With PBEsol, we obtain for tetragonal In$_2$BAlN$_4$ (space group I$\bar{4}$, tetragonal) ((001) plane strained biaxially by +1%) (remark: doubtful) a harmonic average of the effective mass of holes over crystal directions of 1.024 m_0. Calculations on tetragonal Ba$_2$ZrTiO$_6$ (space group P4/mmm, tetragonal) ([001] axis strained uniaxially by -1%) with rigid-ion Morse (force field) yield a mean atomic volume of 14 Å^3/atom. Calculations on monoclinic Cu$_2$PdSn (space group P2$_1$/m, monoclinic) with r²SCAN yield a shortest bond length from Pd to its first coordination sphere of 2.708 Å and a distance from Pd to its farthest first-shell neighbor of 2.882 Å. Calculations on hexagonal AlB$_2$N$_3$ (space group P6$_3$/mmc, hexagonal) with SevenNet-l3i5+D3(BJ) (machine-learned potential) (remark: without LO-TO splitting) yield a maximum zone-center phonon frequency (no LO-TO splitting) of 1373 cm^-1. With PET-OMAD-S (machine-learned potential), we obtain for AgCu2Sn (space group P-6m2) (+0.8% biaxial strain in the (0001) plane) a strain energy of 0.862 meV atom⁻¹ and an average of the two in-plane principal stresses (tension taken as positive) of 1.058 GPa. Experiment gives unstrained SrNb2O6 (monoclinic, P21/c) a density of 5.11 g/cm³ (298 K). Calculations on tetragonal strontium metaniobate (space group P4/mmm, tetragonal) ((001) plane strained biaxially by +1.5%) with PBEsol yield a length of lattice vector a of 3.983 Å, a c-axis lattice parameter of 7.892 Å, a density ρ of 4.899 g/cc, an average nearest-neighbor distance of 2.053 Å, a shortest bond length from Sr to its first coordination sphere of 2.708 Å and a distance from Sr to its farthest first-shell neighbor of 2.817 Å. With PBEsol, we obtain for BaSrZrTiO6 (space group F-43m) a formation energy of -3.3 eV atom⁻¹. When Pb (Fm-3m) is measured, the volume is 30.32 Å³/atom (diffraction). With PBE, we obtain for cubic lead (space group Im$\bar{3}$m, cubic) a mean atomic volume of 32 Å^3/atom. Calculations on tetragonal Pb$_2$SnGe (space group P$\bar{4}$m2, tetragonal) with WC yield an electronic density of states near the Fermi level (within about 0.2 eV) of 0.199 states/eV per atom and a mean magnitude of the group velocity on the Fermi surface of 6.872 10⁵ m/s. With PBE+D4, we obtain for InGa3Al2N6 (space group P3m1) (+2.25% biaxial strain in the (0001) plane, other dimensions held) a harmonic average of the effective mass of holes over crystal directions of 0.665 m_0. Calculations on cubic Ta$_2$MoZn (space group Fm$\bar{3}$m, cubic) with PBE yield a computed band gap of 0.0 eV. Calculations on PdPtTe4O10 (space group P-1) with r²SCAN (remark: doubtful: it includes the strain energy of another functional's geometry) yield a formation energy of -0.9 eV atom⁻¹. As measured, unstrained AlAs (zinc blende, F-43m) has a highest zone-centre phonon of 363 cm⁻¹ (Raman). Calculations on cubic aluminum arsenide (space group F$\bar{4}$3m, cubic) (with the lattice vectors of AlP) with r²SCAN (remark: without LO-TO splitting) yield a maximum zone-center phonon frequency (no LO-TO splitting) of 404 cm^-1. Calculations on rhombohedral Ti$_4$CrN$_5$ (space group R$\bar{3}$m, rhombohedral) with PBE yield a mean atomic volume of 9 Å^3/atom. Calculations on rhombohedral CsHgAs$_3$O$_6$ (space group R3, rhombohedral) with PBEsol yield a mean atomic volume of 20 Å^3/atom. With r²SCAN, we obtain for InGa2As3 (space group Cm) a mean atomic volume of 25 Å^3/atom. With optB86b-vdW, we obtain for MnAl (space group Pm-3m) (on the lattice of MnFe) a computed band gap of 0.0 eV. Calculations on monoclinic RbYAl$_8$ (space group C2/m, monoclinic) ((010) plane strained biaxially by +1%) with LDA yield a length of lattice vector a of 12.10 Å, a b lattice parameter of 4.313 Å, a c-axis lattice parameter of 8.635 Å, a density ρ of 3.089 g/cc, an average nearest-neighbor distance of 2.726 Å and a shortest bond length from Rb to its first coordination sphere of 3.385 Å. Calculations on tetragonal zirconium disulfide (space group P4$_2$/nmc, tetragonal) with PBEsol yield a softest optical mode frequency at q = 0 (negative if unstable) of -47.73 cm^-1. With LDA, we obtain for CdGa9 (space group Amm2) (at 2.5 GPa) an electronic density of states near the Fermi level (within about 0.2 eV) of 0.367 states/eV per atom. Experiment gives LiNbO3 (R3c) a longitudinal speed of sound of 7.36 km/s (thickness mode of piezoelectric plate), a transverse speed of sound of 3.57 km/s and a Debye temperature of 569.2 K (293 K, from elastic constants, Hill average from single-crystal elastic constants, resonance). Calculations on LiNbO3 (space group Pm-3m) with MACE-MPA-0 (machine-learned potential) yield a longitudinal acoustic velocity (polycrystalline average) of 8.632 km/s, a transverse wave speed c$_T$ in a polycrystalline solid of 4.621 km/s and an elastic Debye temperature θ$_D$ of 657.8 K. Calculations on orthorhombic GaAl$_2$N$_3$ (space group Immm, orthorhombic) (+2% biaxial strain parallel to (001), zero out-of-plane strain) with SevenNet-l3i5+D3(BJ) (machine-learned potential) yield a strain energy of 13.12 meV atom⁻¹ and an average of the two in-plane principal stresses (tension taken as positive) of 11.72 GPa. Calculations on monoclinic MgHg$_3$Ge$_2$Se$_8$ (space group C2, monoclinic) ((001) plane strained biaxially by -0.8%) with PBE (remark: doubtful) yield a harmonic average of the effective mass of holes over crystal directions of 0.234 m_0. With r²SCAN, we obtain for Pb2BiTaO6 (space group Amm2) a distance from Bi to its farthest first-shell neighbor of 2.407 Å.